Q: What does r²SCAN+rVV10 give for Li2SnF6 (space group P-31m)?
A: The crystal density is 3.83 g/cm³, the ΔE vs. competing phases is 113 meV/atom and the cohesion energy is 4.23 eV atom⁻¹.

Task: estimate the BEEF-vdW result for Ca7Mn16BeAs16 (space group Pm) (compare: mixture).
Answer: DFT formation energy E_form (BEEF-vdW) -0.561 eV atom⁻¹, Bayesian error estimate for the energy of formation (BEEF-vdW) 0.193 eV atom⁻¹, ensemble uncertainty of the reaction energy for formation from the competing phases 11 meV/atom and ensemble probability of stability against decomposition into its competing phases 0.00 %

Q: What does r2SCAN meta-GGA give for Ba2Zr2Al7Te (space group P-3m1)?
A: The bulk modulus B is 47 GPa.

Q: What does r2SCAN meta-GGA give for Nb8O13(OH) (space group P2/m)?
A: The magnetic moment per atom is 0.00 Bohr magnetons per atom.

Task: estimate the r²SCAN+rVV10 result for Al7As3S6 (space group F222).
Answer: cell volume per atom 21.8 A^3/atom

Q: What does r²SCAN+U give for Ti2NbO6 (space group P4_2/mnm)?
A: The largest atom-resolved magnetic moment is 0.33 μB, the saturation magnetisation μ_0M_s is 0.12 T, the absolute spin polarisation at the Fermi level is 100 % and the ferromagnetic stabilization energy relative to the lowest competing magnetic order is 23 meV per magnetic atom.

Q: What does r²SCAN, from the Fermi surface give for rhodium monosilicide (space group Pnma)?
A: The ⟨ħω_p⟩ is 2.50 eV.
As measured, RhSi (P213) has a plasma energy of 1.39 eV (Drude fit to the optical conductivity from reflectivity).

Q: What does HSE06 hybrid DFT give for W3TeS5 (space group Cmc2_1)?
A: The theoretical bandgap energy is 1.55 eV.

Task: estimate the r2SCAN meta-GGA result for Y6AgBi2 (space group P-62m).
Answer: bulk modulus B 58 GPa

Q: What does DFT-LDA give for Ni3In2Sb (space group Immm)?
A: The magnetic moment per atom is 0.00 Bohr magnetons per atom.

Q: What does r²SCAN+rVV10 give for RbSn30MoSe32 (space group P1)?
A: The shear modulus of elasticity is 18 GPa and the Young modulus is 44 GPa.

Q: What does r2SCAN meta-GGA give for Y6Hf5N9 (space group R-3m)?
A: The shear modulus of elasticity is 131 GPa and the Young modulus is 318 GPa.